Q: What does PBEsol give for chromium germanide (Cr₇Ge) in Pm3̄, #200 (remark: without LO-TO splitting)?
A: The highest zone-center phonon frequency is 325 cm⁻¹.

Task: estimate the PBEsol result for tungsten germanide (W₃Ge) in Pm3̄n, #223 (remark: without LO-TO splitting).
Answer: highest zone-center phonon frequency 257 cm⁻¹

Task: estimate the r2SCAN result for calcium indium gallium nitride (Ca₂InGaN₂) in P4mm, #99 (at 9 gigapascals) (remark: without LO-TO splitting).
Answer: highest zone-center phonon frequency 746 cm⁻¹

Task: estimate the HSE06+D3 result for ordered Si₀.₅Ge₀.₅Cl₂ in Pmn2₁, #31 (+3% (100) biaxial strain, out-of-plane dimension fixed) (remark: without LO-TO splitting).
Answer: highest zone-center phonon frequency 611 cm⁻¹

Q: What does PBEsol give for europium dicarbide in I4/mmm, #139 (remark: without LO-TO splitting)?
A: The highest zone-center phonon frequency is 1730 cm⁻¹.
Measurements on EuC2 (C2/c) find a highest zone-centre phonon of 1837 cm⁻¹ (powder, Raman).

Q: What does r2SCAN give for Ga7Sb5As2 in R3m (at 2 GPa) (remark: without LO-TO splitting)?
A: The highest zone-center phonon frequency is 265 cm⁻¹.

Task: estimate the PBEsol result for Mg₃Hf₃NiPd₅ intermetallic in Cmm2, #35 (at 16 gigapascals) (remark: without LO-TO splitting).
Answer: highest zone-center phonon frequency 342 cm⁻¹

Task: estimate the PET-OMat-S (machine-learned potential) result for L12 CrPt3 in Pm-3m (+0.75% biaxial strain in the (001) plane) (remark: without LO-TO splitting).
Answer: highest zone-center phonon frequency 198 cm⁻¹

Q: What does PBEsol give for double perovskite Ba₂O₆SbSc (+2.25% (001) biaxial strain, out-of-plane dimension fixed) (remark: without LO-TO splitting)?
A: The highest zone-center phonon frequency is 695 cm⁻¹.

Task: estimate the SevenNet-l3i5 (machine-learned potential) result for scandium indium aluminum nitride (ScIn₃AlN₅) in R3m, #160 (+3% strain along [11̄00], no Poisson relaxation) (remark: without LO-TO splitting).
Answer: highest zone-center phonon frequency 688 cm⁻¹

Q: What does r2SCAN give for calcium hafnium zirconium antimonide (Ca₂HfZrSb₄) in P2/m, #10 (remark: without LO-TO splitting)?
A: The highest zone-center phonon frequency is 201 cm⁻¹.

Q: What does Stillinger-Weber (force field) give for ordered CdS₀.₂Te₀.₈ in R3m, #160 (+1.6% [11̄00] uniaxial strain) (remark: without LO-TO splitting)?
A: The highest zone-center phonon frequency is 329 cm⁻¹.

Q: What does PBEsol give for Ge₂SrTe₃ in P3̄m1, #164 (remark: without LO-TO splitting)?
A: The highest zone-center phonon frequency is 164 cm⁻¹.

Task: estimate the PBEsol result for V₆NbMo intermetallic in Amm2, #38 (remark: without LO-TO splitting).
Answer: highest zone-center phonon frequency 282 cm⁻¹

Task: estimate the HSE06 result for Ta₃Rh₅ intermetallic in Cmmm, #65 ((001)-plane biaxial strain: -1.6%) (remark: without LO-TO splitting).
Answer: highest zone-center phonon frequency 232 cm⁻¹

Q: What does r2SCAN give for CsClF6 in R-3m (-1% uniaxial strain along [11-20]) (remark: without LO-TO splitting)?
A: The highest zone-center phonon frequency is 599 cm⁻¹.

Task: estimate the HSE12 result for MnCo intermetallic in Pmma, #51 (at 4 gigapascals) (remark: without LO-TO splitting).
Answer: highest zone-center phonon frequency 334 cm⁻¹

Q: What does r2SCAN give for Heusler Co₂GaMn in Fm3̄m, #225 (+3% [111] uniaxial strain) (remark: without LO-TO splitting)?
A: The highest zone-center phonon frequency is 278 cm⁻¹.
Experiment gives Co2GaMn (Fm-3m) a highest zone-centre phonon of 260 cm⁻¹ (film, room-temperature infrared reflectance and transmittance).

Q: What does PBEsol give for CuCNSe in P63mc (on the lattice of CuCNS) (remark: without LO-TO splitting)?
A: The highest zone-center phonon frequency is 2256 cm⁻¹.

Task: estimate the PBEsol result for Sr2STe in R3m (remark: without LO-TO splitting).
Answer: highest zone-center phonon frequency 199 cm⁻¹

Q: What does r2SCAN give for V₄NiZn intermetallic in P4/mmm, #123 (remark: without LO-TO splitting)?
A: The highest zone-center phonon frequency is 315 cm⁻¹.

Q: What does r2SCAN give for YScCu2O2Te2 in P4mm (on the lattice of YScCu2O2Se2) (remark: without LO-TO splitting)?
A: The highest zone-center phonon frequency is 558 cm⁻¹.

Q: What does LDA give for ordered Cs₁.₅Rb₀.₅Te in P4̄m2, #115 (remark: without LO-TO splitting)?
A: The highest zone-center phonon frequency is 88 cm⁻¹.

Q: What does SevenNet-0 (machine-learned potential) give for AgCuAl in P-3m1 (remark: without LO-TO splitting)?
A: The highest zone-center phonon frequency is 264 cm⁻¹.

Task: estimate the PBEsol result for Zr₅Ru intermetallic in Cmmm, #65 (constrained to the Nb₅Ru lattice) (remark: without LO-TO splitting).
Answer: highest zone-center phonon frequency 260 cm⁻¹

Q: What does HSE06 give for SrAl2SnSi in I4mm (remark: doubtful: it relaxed to a cell whose proportions differ from the given one's by over 8%; without LO-TO splitting)?
A: The highest zone-center phonon frequency is 337 cm⁻¹.

Q: What does PET-OMat-S (machine-learned potential) give for C₄Si₃Ti in R3m, #160 (remark: without LO-TO splitting)?
A: The highest zone-center phonon frequency is 837 cm⁻¹.

Q: What does PET-OMat-S (machine-learned potential) give for zirconium tungsten carbide (ZrWC) in P6̄2m, #189 (remark: without LO-TO splitting)?
A: The highest zone-center phonon frequency is 422 cm⁻¹.

Task: estimate the EAM (force field) result for TiAg intermetallic in Pmma, #51 ((010)-plane biaxial strain: -2.4%) (remark: without LO-TO splitting).
Answer: highest zone-center phonon frequency 265 cm⁻¹

Q: What does PBEsol give for titanium ruthenium silicide (Ti₂RuSi₂) in Immm, #71 (+1.6% (001) biaxial strain, out-of-plane dimension fixed) (remark: without LO-TO splitting)?
A: The highest zone-center phonon frequency is 471 cm⁻¹.

Task: estimate the PBEsol0 result for indium manganese gallium fluoride (InMnGaF₆) in P312, #149 (remark: without LO-TO splitting).
Answer: highest zone-center phonon frequency 522 cm⁻¹

Task: estimate the PBEsol result for CaHN in Pnma, #62 (constrained to the SrHN lattice) (remark: without LO-TO splitting).
Answer: highest zone-center phonon frequency 3213 cm⁻¹